We ran GGA-PBEsol on AlInN2 (P3m1) and found that its Hill shear modulus is 76.06 GPa, its Hill-averaged Young's modulus is 197.3 GPa, its second-order elastic constant C$_{11}$ is 264.0 GPa, its second-order elastic constant C$_{12}$ is 109.4 GPa and its second-order elastic constant C$_{13}$ is 96.15 GPa.
We ran PET-OMat-S (machine-learned potential) on trigonal BaCa$_{2}$Sb$_{2}$ (P-3m1, #164) and found that its Hill shear modulus is 16.81 GPa, its Hill-averaged Young's modulus is 42.40 GPa, its second-order elastic constant C$_{11}$ is 52.38 GPa, its second-order elastic constant C$_{12}$ is 23.35 GPa, its second-order elastic constant C$_{13}$ is 19.37 GPa and its second-order elastic constant C$_{33}$ is 40.67 GPa.
We ran MACE-MPA-0 (machine-learned potential) on tetragonal Cu$_{2}$PtNiAl$_{4}$ (P4/mmm, #123) and found that its Hill shear modulus is 32.73 GPa, its Hill-averaged Young's modulus is 91.61 GPa, its second-order elastic constant C$_{11}$ is 160.7 GPa, its second-order elastic constant C$_{12}$ is 146.3 GPa, its second-order elastic constant C$_{13}$ is 148.5 GPa and its second-order elastic constant C$_{33}$ is 161.5 GPa.
We ran PET-OMat-S (machine-learned potential) on ZnCd3Se4 (P-43m) and found that its Hill shear modulus is 17.86 GPa, its Hill-averaged Young's modulus is 47.45 GPa, its second-order elastic constant C$_{11}$ is 60.55 GPa, its second-order elastic constant C$_{12}$ is 38.88 GPa, its second-order elastic constant C$_{44}$ is 24.97 GPa and its VRH Poisson's ratio is 0.328.
When orthorhombic FeCoNi (Imm2, #44) is calculated with SevenNet-l3i5 (machine-learned potential), the Hill shear modulus is 67.16 GPa, the Hill-averaged Young's modulus is 182.8 GPa, the VRH Poisson's ratio is 0.361, the longitudinal wave velocity of the polycrystalline aggregate is 5.931 km s⁻¹, the isotropic aggregate V$_{S}$ is 2.766 km s⁻¹ and the Debye temperature (elastic) is 417.7 K. When FeCoNi (alloy, Fm-3m) is measured, the shear modulus is 65 GPa (isotropic average from single-crystal sound velocities), the Young's modulus is 174 GPa (isotropic average from single-crystal sound velocities) and the Poisson's ratio is 0.34 (isotropic average from single-crystal sound velocities).
We ran GGA-PBEsol on cubic Cs$_{2}$HfI$_{6}$ (Fm-3m, #225) and found that its Hill shear modulus is 6.04 GPa, its Hill-averaged Young's modulus is 15.30 GPa, its second-order elastic constant C$_{11}$ is 16.38 GPa, its second-order elastic constant C$_{12}$ is 8.18 GPa and its second-order elastic constant C$_{44}$ is 7.83 GPa.
When trigonal WSiC$_{2}$ (P3m1, #156) is calculated with PET-OMat-S (machine-learned potential), the Hill shear modulus is 72.88 GPa, the Hill-averaged Young's modulus is 196.9 GPa, the second-order elastic constant C$_{11}$ is 339.2 GPa, the second-order elastic constant C$_{12}$ is 141.1 GPa, the second-order elastic constant C$_{13}$ is 142.1 GPa and the second-order elastic constant C$_{33}$ is 469.7 GPa.
When trigonal In$_{4}$GaAlAs$_{6}$ (P3m1, #156) is calculated with GGA-PBEsol (remark: doubtful), the Hill shear modulus is 27.43 GPa, the Hill-averaged Young's modulus is 71.28 GPa, the second-order elastic constant C$_{11}$ is 96.31 GPa, the second-order elastic constant C$_{12}$ is 46.05 GPa, the second-order elastic constant C$_{13}$ is 31.96 GPa and the second-order elastic constant C$_{33}$ is 121.0 GPa.
When hexagonal CdSe is calculated with SevenNet-l3i5+D3(BJ) (machine-learned potential), the Hill shear modulus is 11.79 GPa, the Hill-averaged Young's modulus is 32.75 GPa, the second-order elastic constant C$_{11}$ is 65.20 GPa, the second-order elastic constant C$_{12}$ is 44.13 GPa, the second-order elastic constant C$_{13}$ is 37.00 GPa and the second-order elastic constant C$_{33}$ is 77.22 GPa. Experimentally, it has a shear modulus of 15.3 GPa, a Young's modulus of 42 GPa, a C11 of 74.1 GPa (hexagonal, single crystal, 298 K), a C12 of 45.2 GPa (hexagonal, point group 6mm, single crystal), a C13 of 39.3 GPa (single crystal, 298 K) and a C33 of 83.6 GPa (hexagonal).
We ran WC on rock-salt SnSe (Fm-3m) and found that its Hill shear modulus is 31.50 GPa, its Hill-averaged Young's modulus is 79.42 GPa, its second-order elastic constant C$_{11}$ is 145.2 GPa, its second-order elastic constant C$_{12}$ is 10.38 GPa, its second-order elastic constant C$_{44}$ is 17.87 GPa and its VRH Poisson's ratio is 0.261. Experiment gives SnSe (Pnma) a Young's modulus of 26.4 GPa (ultrasonic pulse echo). Experiment gives SnSe (α, Pnma) a shear modulus of 16 GPa and a Poisson's ratio of 0.22.
When cubic CaGa$_{5}$ (F-43m, #216) is calculated with MACE-MPA-0 (machine-learned potential), the Hill shear modulus is 7.48 GPa, the Hill-averaged Young's modulus is 21.14 GPa, the second-order elastic constant C$_{11}$ is 57.81 GPa, the second-order elastic constant C$_{12}$ is 32.14 GPa, the second-order elastic constant C$_{44}$ is 5.12 GPa and the VRH Poisson's ratio is 0.413.
We ran SevenNet-0 (machine-learned potential) on Li2HgSiTe4 (I-42m) and found that its Hill shear modulus is 8.81 GPa, its Hill-averaged Young's modulus is 23.60 GPa, its second-order elastic constant C$_{11}$ is 36.55 GPa, its second-order elastic constant C$_{12}$ is 23.36 GPa, its second-order elastic constant C$_{13}$ is 19.30 GPa and its second-order elastic constant C$_{33}$ is 27.90 GPa.